DFT results

## C20H14S2 (P21/c), at 4 GPa
HSE06+D3 results
volume per atom: 8.4 Å^3/atom
experiment: C20H14S2 (P21/c) at ambient pressure: volume 10.11 Å³/atom (93 K, diffraction)

## TiV3C3 (No. 160), -1.5% (0001) biaxial strain
r2SCAN results
volume per atom: 10.0 Å^3/atom

## CaAl2As2 (P63/mmc)
PBEsol results
volume per atom: 22.9 Å^3/atom

## InSnSb (No. 107)
PET-OMat-S (machine-learned potential) results
volume per atom: 28.6 Å^3/atom

## CdHg2S2Se (No. 160)
r2SCAN-L results
volume per atom: 27.6 Å^3/atom

## cobalt(III) selenide (Co2Se3) (No. 148)
PBEsol results
volume per atom: 16.1 Å^3/atom

## AuSbSe (No. 12)
BEEF-vdW results
volume per atom: 27.9 Å^3/atom

## MgBi2O6 (No. 12)
AM05 results
volume per atom: 14.0 Å^3/atom

## D022 vanadium trialuminide (No. 139)
WC results
volume per atom: 14.5 Å^3/atom

## C8H10 (Pbca), -4.5% biaxial strain in the (100) plane
r2SCAN+D3(BJ) results
remark: doubtful: two programs disagree under rVV10
volume per atom: 8.8 Å^3/atom
experiment: unstrained C8H10 (Pbca): volume 9.77 Å³/atom (150 K, diffraction)

## C28H12F4N4O2S2 (No. 2)
r2SCAN+D3(BJ) results
volume per atom: 11.0 Å^3/atom
experiment: volume 11.58 Å³/atom (298 K, diffraction)

## W2Si3C5 (Imm2), -3% uniaxial strain along [010]
r2SCAN results
volume per atom: 11.4 Å^3/atom

## copper(I) phosphide (Cu3P) (No. 221)
LDA results
volume per atom: 19.7 Å^3/atom
experiment: Cu3P (P63cm): volume 12.61 Å³/atom (diffraction)

## In2Au2Sn (No. 156)
MS0 results
volume per atom: 23.6 Å^3/atom

## TiMo2S8 (P-3m1), at 2 GPa
r2SCAN+D3(BJ) results
volume per atom: 21.9 Å^3/atom

## CsRbNaAs (No. 186)
PET-OMAD-S (machine-learned potential) results
volume per atom: 37.0 Å^3/atom